SrPbSn in P63/mmc, no. 194 by MACE-MPA-0 (machine-learned potential) → average volume per atom 34.6 Å³ per atom
ordered SrHf0.5Ti0.5O3 in P4/mmm, no. 123, (100) in-plane biaxial strain of -1.5% by DFT (PBEsol) → average volume per atom 12.5 Å³ per atom
ordered Sn0.5Ge0.5 in P63mc, no. 186 by DFT (r2SCAN) → average volume per atom 28.8 Å³ per atom
Co2Si2O7 in C2/c, no. 15 by PBE+U → average volume per atom 11.7 Å³ per atom
B20 RuGe by SevenNet-0 (machine-learned potential) → average volume per atom 14.7 Å³ per atom
ordered HgSe0.8Te0.2 in I-4m2, no. 119 by PET-OMat-S (machine-learned potential) → average volume per atom 32.0 Å³ per atom
beta-silicon nitride in P63/m, no. 176 by PBEsol+D3(BJ) → average volume per atom 10.4 Å³ per atom [experimental value: volume = 10.40 Å³/atom (295 K, diffraction)]
VWO5 in Pmn21, no. 31, (001) in-plane biaxial strain of -1.2% by DFT (r2SCAN) → average volume per atom 12.7 Å³ per atom
Li2MgIn in Fm-3m, no. 225 by DFT (PBE) → average volume per atom 19.1 Å³ per atom
ordered Ga0.5Al0.5N in P3m1, no. 156 by DFT (PBEsol) → average volume per atom 10.9 Å³ per atom
marcasite-type nickel diarsenide, (001) in-plane biaxial strain of +2.4% by DFT (PBE) → average volume per atom 17.1 Å³ per atom [experimental value: unstrained NiAs2 (Pnnm): volume = 16.29 Å³/atom (diffraction)]
rhombohedral tungsten disulphide by PBE+D3(BJ) → average volume per atom 17.4 Å³ per atom [experimental value: volume = 17.74 Å³/atom (diffraction)]
Pb2Bi in P6/mmm, no. 191 by RPBE+SOC → average volume per atom 34.2 Å³ per atom
Ge3ZrO8 in P-4m2, no. 115 by PET-MAD-S 1.6 (machine-learned potential) → average volume per atom 10.4 Å³ per atom
NbRuB in P-62m, no. 189, uniaxially strained by +3% along [11-20] by PET-OMat-S (machine-learned potential) → average volume per atom 12.5 Å³ per atom
B2 AuCd in Pm-3m, no. 221, (110) in-plane biaxial strain of +0.5% by DFT (r2SCAN) → average volume per atom 19.0 Å³ per atom [experimental value: unstrained AuCd (Pm-3m): volume = 18.30 Å³/atom (diffraction)]
ordered W0.5Mo0.5SSe in P-6m2, no. 187, uniaxially strained by -0.75% along [1-100] by PET-MAD-S 1.6+D3(BJ) (machine-learned potential) → average volume per atom 19.1 Å³ per atom
Ge3C in P-4m2, no. 115 by vdW-DF-cx → average volume per atom 16.9 Å³ per atom
ordered PbMgS1.75Se0.25 in Cm, no. 8, (100) in-plane biaxial strain of +0.5% by DFT (PBEsol) → average volume per atom 27.0 Å³ per atom
CrBr2 (chromium dibromide) in P-1, no. 2 by PBE+D3(BJ) → average volume per atom 25.6 Å³ per atom
bcc arsenic by DFT (LDA) → average volume per atom 18.0 Å³ per atom [experimental value: As (R-3m): volume = 21.53 Å³/atom (diffraction)]
33R-SiC in R3m by PET-OMat-S (machine-learned potential) → average volume per atom 10.5 Å³ per atom [experimental value: SiC (P3m1): volume = 10.35 Å³/atom (diffraction)]
Ga5AlN6 in Cm, no. 8 by DFT (PBE) → average volume per atom 11.6 Å³ per atom
Y3TaO7 in Cmcm, no. 63, (001) in-plane biaxial strain of +1% by DFT (PBE) → average volume per atom 13.6 Å³ per atom [experimental value: unstrained Y3TaO7 (C2221): volume = 13.17 Å³/atom (diffraction)]